DFT-r2SCAN run on TlBiS2 (R-3m) finished: incompressibility = 46 GPa [lab value: bulk modulus = 37.6 GPa]
r²SCAN+rVV10 run on Ni6Zn2B (Fm-3m, No. 225) finished: incompressibility = 204 GPa